Q: What does PBEsol give for HfGe₂N₄ (space group I4̄2d)?
A: The calculated band gap is 2.65 eV.

Task: estimate the sX-LDA result for Al₂NP (space group Cm) (uniaxial [100] strain of -1%).
Answer: calculated band gap 0.55 eV

Task: estimate the PBEsol result for Cs6Te2SeS (space group P3).
Answer: calculated band gap 1.35 eV

Task: estimate the r2SCAN+SOC result for Nb (space group Fddd).
Answer: calculated band gap 0.00 eV
Experiment gives Nb (Im-3m) a band gap of 0 eV (a metal, no gap).

Task: estimate the v2-sregTM result for PtRb₂H₄ (space group I4/mmm) (same cell size and shape as K₂PtH₄).
Answer: calculated band gap 2.62 eV

Task: estimate the HSE06 result for Ag₃PtTa₂ (space group R3̄m).
Answer: calculated band gap 0.00 eV

Task: estimate the HSE12s+SOC result for AlGa₃P₂Sb₂ (space group R3m) (same cell size and shape as Ga₃AlAs₂Sb₂).
Answer: calculated band gap 0.00 eV

Task: estimate the LDA (VWN) result for In₄P₂BiSb (space group P4̄m2).
Answer: calculated band gap 0.00 eV

Task: estimate the HSE06 result for Sn₂Si₃C₄Ge (space group P3m1) (uniaxial [112̄0] strain of +1%).
Answer: calculated band gap 0.00 eV

Task: estimate the vdW-DF3-opt1 result for Si₄GeSn₃ (space group Pmm2).
Answer: calculated band gap 0.00 eV

Q: What does PBEsol give for In₂ZnLaCd (space group I4mm)?
A: The calculated band gap is 0.00 eV.

Task: estimate the HSE06 result for InAgAuPd (space group Pmmm).
Answer: calculated band gap 0.00 eV

Task: estimate the AM05 result for Zr3W2 (space group I4/mmm).
Answer: calculated band gap 0.00 eV

Q: What does r2SCAN+SOC give for BaLa2Se3 (space group P-3m1)?
A: The calculated band gap is 0.00 eV.

Q: What does HSEsol+SOC give for Ru₃Ta (space group P6₃/mmc)?
A: The calculated band gap is 0.00 eV.

Q: What does r2SCANh give for ZnMg₃O₄ (space group Pm3̄m) (uniaxial ε_[111] = -4.5%, ε_⊥ = 0)?
A: The calculated band gap is 4.24 eV.

Q: What does PBEsol give for HfSrN₂ (space group P4/nmm)?
A: The calculated band gap is 1.52 eV.

Task: estimate the HSE06+D3 result for platinic oxide (PtO₂) (space group P3̄m1) (same cell size and shape as NiO₂).
Answer: calculated band gap 3.39 eV
As measured, PtO2 (P-3m1) has a band gap of 1.3 eV (film, optical).

Task: estimate the HISS result for rock-salt indium monoarsenide (space group Fm3̄m) (uniaxial ε_[110] = -4.5%, ε_⊥ = 0).
Answer: calculated band gap 0.00 eV
As measured, unstrained InAs (F-43m) has a band gap of 0.35 eV (300 K).

Q: What does CAM-B3LYP give for Zr₂La₂O₅Te₂ (space group I4/mmm) (at 9 GPa)?
A: The calculated band gap is 4.10 eV.

Q: What does LAK give for O3-MoLiO₂?
A: The calculated band gap is 0.00 eV.

Q: What does HSEsol give for ScMgNO (space group P4/mmm)?
A: The calculated band gap is 1.88 eV.

Q: What does HSE06 give for V₂ZrO (space group Cmmm) (remark: doubtful: it relaxed to a cell whose proportions differ from the given one's by over 8%)?
A: The calculated band gap is 0.00 eV.

Task: estimate the HSE06 result for Ga₅In₃Sb₈ (space group P3m1).
Answer: calculated band gap 0.18 eV